Measurements on Hf0.5Ti0.5O2 (orthorhombic, Pbcn) find an optical gap of 3.42 eV (film, annealed, indirect allowed transition, XPS Hf:Ti 0.38:0.62, optical absorption). HSE06 gives the monoclinic ordered Hf0.5Ti0.5O2 (001) surface (#13) (film thickness 10.1 Å) a calculated E_gap of 3.71 eV. PBE0 predicts that a Sb atom occupying a Ge lattice site in tetragonal ordered Sn0.5Ge0.5S2 (#88) (substitution level 1/10) (remark: doubtful) has a total magnetization of the cell of 1 Bohr magnetons. GGA-PBEsol gives the (010) surface of PtPd3Ni2Si3 (Amm2) (15.9 Å film) an average nearest-neighbor distance ⟨dNN⟩ of 2.341 Å, a z_max − z_min of the slab's atomic positions of 14.65 Å and a minimum interatomic distance of 2.271 Å. GGA-PBE predicts that a neutral missing S atom (site 2 of 3) in trigonal Cd3ZnS3Se (#156) (32 atoms/cell) has an avg. 1NN radial relaxation around the defect (+ outward, − inward) of -0.235 Å and a greatest distance moved by any host atom of 0.690 Å. r²SCAN gives the hexagonal Mg4PBr5 (10-10) surface (#189) (film thickness 20.4 Å) a conduction band minimum below the vacuum level of 2.94 eV. r²SCAN predicts that the B1 AgCl (001) surface (film thickness 11.2 Å) (remark: doubtful: it includes the strain energy of another functional's geometry) has a surface energy γ of 0.24 J/m2. GGA-PBE predicts that the tetragonal MnCoCuAl (110) surface (#99) (film thickness 8.3 Å) (remark: not the ground state) has a density of states within about 0.2 eV of the Fermi energy of 0.574 states/eV per atom, a spin polarisation in the vicinity of the Fermi level of -10.12 % and a largest on-site spin moment of 3.520 Bohr magnetons. GGA-PBE predicts that Au substituting for Zn in NaZnSb (P4/nmm) (1 in 8) has a density of states within about 0.4 eV of the Fermi energy of 0.157 states/eV per atom. LDA gives Rb2TeBr5Cl (I4mm) (remark: doubtful) a mh* (harmonic average over directions) of 1.101 mₑ. GGA-PBE predicts that tetragonal MoWP2O10 (#99) (remark: doubtful: it includes the strain energy of another functional's geometry) has an enthalpy of mixing ΔH_mix from the P4/n end members MoPO5 and WPO5 of 6.839 meV atom⁻¹. rev-vdW-DF2 gives a neutral missing Sb atom (site 1 of 2) in a sheet of GeSb2Se4 (28-site supercell, all Δμ = 0 relative to the elemental phases) (remark: doubtful) an E_f of 0.96 eV. In experiments on bulk SiO2 (P42/mnm), the optical gap is 8.75 eV (single crystal, 290 K, optical absorption threshold). RPBE predicts that the (100) surface of stishovite (SiO2) (P42/mnm) (10.6 Å film) has a calculated minimum vertical band gap of 4.658 eV.